Simulation summary

According to r²SCAN, Ge2Au2Te5 (P-3m1) (remark: doubtful: it includes the strain energy of another functional's geometry) has a formation energy from the elements of 0.0 eV/atom.

At the r2SCAN+D3(BJ) level, α-zirconium nitride bromide (-0.8% biaxial strain parallel to (001)) shows a calculated band gap Eg of 2.3 eV.

At the GGA-PBEsol level, beta-quartz GeO2 (P6222) (remark: doubtful) shows a hole effective mass (harmonic mean over directions) of 3.475 mₑ.

According to GFN1-xTB (tight binding), Ge₂Si (Imm2) (at 4 GPa) (remark: without LO-TO splitting) has a highest-frequency Γ mode without LO–TO splitting of 355 1/cm.

According to B3PW91, the lanthanum aluminum telluride LaAlTe₃ (P3m1) has a calculated band gap Eg of 1.4 eV.

According to AM05, BiFeO2S (P4mm) (remark: not the ground state; doubtful) has a mean density of states in a window of roughly ±0.2 eV centred on EF of 0.324 states/eV per atom and a near-EF spin polarization of -35.69 %.

At the MACE-MPA-0 (machine-learned potential) level, the hafnium zirconium nitride Hf₄Zr₃N₇ (R3̄m) (ε_[0001] = +0.5%, uniaxial) shows a volume per atom of 12 Å^3/atom.

According to GGA-PBE, In2AlGaPAs3 (R3m) has a formation energy from the elements of -0.3 eV/atom.

According to MACE-MPA-0 (machine-learned potential), ordered GaTa₀.₅Nb₀.₅N₂ (P3m1) (P3m1 site ordering, fraction of unlike pairs = 20%) has a relative energy vs. the P6̄m2 ordering with 40% heteroatomic pairs of 45.22 meV/atom.

At the LDA level, ZrTiSi2 (Pmmm) shows a lowest optical-branch frequency at the BZ center (negative for an imaginary mode) of 53.86 1/cm.

At the GGA-PBE level, the hafnium zirconium molybdenum oxide Hf₂ZrMoO₈ (Pmm2) shows a density of 8.483 g/cm³, a mean NN distance of 2.099 Å, a cell length a of 3.581 Å, a lattice constant b of 3.582 Å, a length of lattice vector c of 10.26 Å and an average distance from the Mo site to its 4 nearest neighbors of 2.091 Å.

At the LDA level, L10 NiFe (P4/mmm) (+1% biaxial strain parallel to (001)) shows a magnetization M of 1.6 μB/atom. In experiments on unstrained NiFe (alloy, Fm-3m), the saturation moment per atom is 1.64 μB (magnetic induction).